Computed values

At the PBEsol level, AlYLiSi₂ (Imm2, #44) (remark: doubtful: it includes the strain energy of another functional's geometry) shows a formation energy of -0.39 eV/atom.

According to MACE-MPA-0 (machine-learned potential), an isolated sheet of Bi₃Se₄ (R3̄m, #166) (1 layer thick) (remark: doubtful: it includes the strain energy of another functional's geometry) has a formation energy of -0.35 eV/atom.

At the LDA level, PdAu (Pm-3m) (remark: doubtful: it includes the strain energy of another functional's geometry) shows a formation energy of 0.01 eV/atom.

According to PW91, GaIn₂As₃ (Imm2, #44) (remark: doubtful: it includes the strain energy of another functional's geometry) has a formation energy of -0.27 eV/atom.

At the PBEsol level, ordered In₀.₅Al₀.₅As (P3m1, #156) shows a formation energy of -0.29 eV/atom.

Experiment gives HfN (Fm-3m) a formation enthalpy of -88.2 kcal/mol (B1, 298 K). According to PBE, rock-salt HfN (Fm3̄m, #225) has a formation energy of -1.73 eV/atom.

According to PBEsol, ordered Ge₀.₅Si₀.₅O₂ (I4̄, #82) has a formation energy of -2.27 eV/atom.

At the PBE level, MgZnO2 (P3m1) shows a formation energy of -2.03 eV/atom.

According to r2SCAN, BiSnSbTe₄ (R3m, #160) (remark: doubtful: it includes the strain energy of another functional's geometry) has a formation energy of -0.21 eV/atom.

When AgMg (Pm-3m) is measured, the formation enthalpy is -36.9 kJ/mol (273 K, tin solution calorimetry). At the PET-OMat-S (machine-learned potential) level, AgMg (R3̄m, #166) shows a formation energy of -0.13 eV/atom.

At the PBE level, Zr2Sc4VTe2 (Amm2) (remark: doubtful: it includes the strain energy of another functional's geometry) shows a formation energy of -0.54 eV/atom.

According to PBE+D3, CuPt-ordered GaP₀.₅As₀.₅ (remark: doubtful: it includes the strain energy of another functional's geometry) has a formation energy of -0.41 eV/atom.

At the PBEsol level, MoTi₃ZrHfN₆ (Cm, #8) shows a formation energy of -1.68 eV/atom.

At the PBE+D3(BJ) level, SnTiS₂Se₂ (Cm, #8) shows a formation energy of -0.78 eV/atom.

According to MACE-MPA-0 (machine-learned potential), Ni₂PtCo₂ (R3m, #160) has a formation energy of 0.03 eV/atom.

According to PET-OMAD-S+D3(BJ) (machine-learned potential), CdZn4S4Te (R3m) has a formation energy of -0.67 eV/atom.

According to rVV10, PbGeSi₆C₆Sn₂ (Pm, #6) has a formation energy of 0.30 eV/atom.

According to PBE+D3(BJ), Ga₆In₆P₉SbAs₂ (Pm, #6) (remark: doubtful: it includes the strain energy of another functional's geometry) has a formation energy of -0.24 eV/atom.

At the r2SCAN level, a sheet of Bi5SbTe8Se shows a formation energy of -0.24 eV/atom.

According to r2SCAN, ReVSi₄ (C2/m, #12) (remark: doubtful: it includes the strain energy of another functional's geometry) has a formation energy of -0.43 eV/atom.

According to PW91, NbTaTi₂Si₂Ge₂ (Pmm2, #25) (remark: doubtful: it includes the strain energy of another functional's geometry) has a formation energy of -0.36 eV/atom.

According to PBEsol, alpha-WP₂ has a formation energy of -0.47 eV/atom.

According to PBEsol, Hg2In3GaSe8 (C2) has a formation energy of -0.44 eV/atom.

At the r2SCAN level, Ti₅C₂N₃ (C2/m, #12) shows a formation energy of -1.62 eV/atom.

At the PBE+D3(BJ) level, HfZr3Se8 (P-3m1) shows a formation energy of -1.34 eV/atom.

At the r2SCAN level, CrB-type NbB (Cmcm, #63) shows a formation energy of -0.85 eV/atom.

According to SevenNet-0 (machine-learned potential), ordered W₀.₅Mo₀.₅Si₂ (Cmmm, #65) has a formation energy of -0.49 eV/atom.

At the r2SCAN level, NiPtSi₂ (P4mm, #99) shows a formation energy of -0.46 eV/atom.

At the PET-OMat-S (machine-learned potential) level, HgAg₅ (P3m1, #156) shows a formation energy of 0.03 eV/atom.

According to PBEsol, GaAlIn₂Sc₂N₆ (Pm, #6) (remark: doubtful: it includes the strain energy of another functional's geometry) has a formation energy of -1.02 eV/atom.

At the PBE level, Zr₄CN₃ (Cmmm, #65) (remark: doubtful) shows a formation energy of -1.59 eV/atom.

According to SevenNet-0 (machine-learned potential), an isolated sheet of litharge (PbO) (1 layer thick) (remark: doubtful: it includes the strain energy of another functional's geometry) has a formation energy of -1.15 eV/atom.